AlB4N5 (R3m, rhombohedral) was studied in SevenNet-0 (machine-learned potential), where its incompressibility equals 352 GPa.

Ga6SSe5 (Cm, monoclinic) was studied in MACE-MPA-0+D3(BJ) (machine-learned potential), where its incompressibility equals 38 GPa.

Ca2TiMnO6 (P4/mmm) was studied in SevenNet-l3i5 (machine-learned potential) (remark: not the ground state), where its incompressibility equals 154 GPa.

Within PET-OMat-S (machine-learned potential), Hg3S2Te (P3m1) is found to have an incompressibility of 41 GPa.

Within revPBE, L12 AuPd3 (Pm-3m, cubic) is found to have an incompressibility of 142 GPa.

Within MACE-MPA-0 (machine-learned potential), Mn2Rh2SbAs3 (Pm) is found to have an incompressibility of 66 GPa.

Within PET-MAD-S 1.6 (machine-learned potential), ordered GaAs0.25Sb0.75 (P-43m, cubic) is found to have an incompressibility of 52 GPa.

IrPdSi (P-62m, hexagonal) was studied in PET-OMat-S (machine-learned potential), where its incompressibility equals 211 GPa.

In3AlN4 (R-3m) was studied in r2SCAN, where its incompressibility equals 203 GPa.

AgPdSn8 (C222, orthorhombic) was studied in MACE-MPA-0 (machine-learned potential), where its incompressibility equals 49 GPa.

Experiment gives La2O3 (P-3m1) a bulk modulus of 113 GPa (powder, high-pressure equation of state). Within PBE, hexagonal La2O3 (P-3m1, trigonal) is found to have an incompressibility of 114 GPa.

Al3PAsSb (P3m1) was studied in PBE, where its incompressibility equals 63 GPa.

Within AM05, Cu3Au-type MnPt3 is found to have an incompressibility of 255 GPa.

PtS4Zr (P3m1, trigonal) was studied in PBE+D3(BJ), where its incompressibility equals 46 GPa.

Within WC, YIn3N4 (Pm-3m) is found to have an incompressibility of 164 GPa.

CsCl-type LiPd was studied in MACE-MPA-0 (machine-learned potential), where its incompressibility equals 61 GPa.

Nb2P3Ta (P-3m1, trigonal) was studied in MACE-MPA-0 (machine-learned potential), where its incompressibility equals 158 GPa.

As measured, InP (F-43m) has a bulk modulus of 71 GPa (cubic). zinc blende InP (F-43m, cubic) was studied in PET-OMAD-S (machine-learned potential), where its incompressibility equals 63 GPa.

CaNb2O6Pb (P4/mmm, tetragonal) was studied in SevenNet-l3i5 (machine-learned potential), where its incompressibility equals 162 GPa.

ordered Sc0.5In0.5N (R-3m, rhombohedral) was studied in PET-OMAD-S (machine-learned potential), where its incompressibility equals 178 GPa.

As measured, PtAs2 (cubic pyrite, Pa-3) has a bulk modulus of 224 GPa (powder, synchrotron X-ray diffraction in diamond anvil cell). PtAs2 (Pnnm) was studied in PBE, where its incompressibility equals 128 GPa.

When HgTe (zincblende, F-43m) is measured, the bulk modulus is 43 GPa. wurtzite HgTe (initial space group Cmc21) was studied in Stillinger-Weber (force field), where its incompressibility equals 42 GPa.

Ni6MgAlC2 (P4/mmm) was studied in MACE-MPA-0 (machine-learned potential), where its incompressibility equals 176 GPa.

Within EAM (force field), Co3Pt3Ni2 (Pmm2) is found to have an incompressibility of 209 GPa.

MnFePt6 (P4/mmm) was studied in MACE-MPA-0 (machine-learned potential), where its incompressibility equals 238 GPa.

ordered Si0.25Sn0.25Ge0.5O2 (Cmmm, orthorhombic) was studied in SevenNet-0 (machine-learned potential), where its incompressibility equals 202 GPa.

Within PBE, CaCu5 (P6/mmm, hexagonal) is found to have an incompressibility of 91 GPa.

2H-Te2W was studied in r²SCAN+rVV10, where its incompressibility equals 40 GPa.

Within r2SCAN, CaF2-type NiSi2 is found to have an incompressibility of 164 GPa.

When Si (Cmcm) is measured, the bulk modulus is 91 GPa (powder, synchrotron X-ray diffraction in a diamond anvil cell). Within LDA, open-framework Si (Si24) is found to have an incompressibility of 84 GPa.

Within PBEsol, Li2O4Se (Cmcm, orthorhombic) is found to have an incompressibility of 54 GPa.

Within PET-OMat-S (machine-learned potential), PtZnZr4 (C2/m, monoclinic) is found to have an incompressibility of 111 GPa.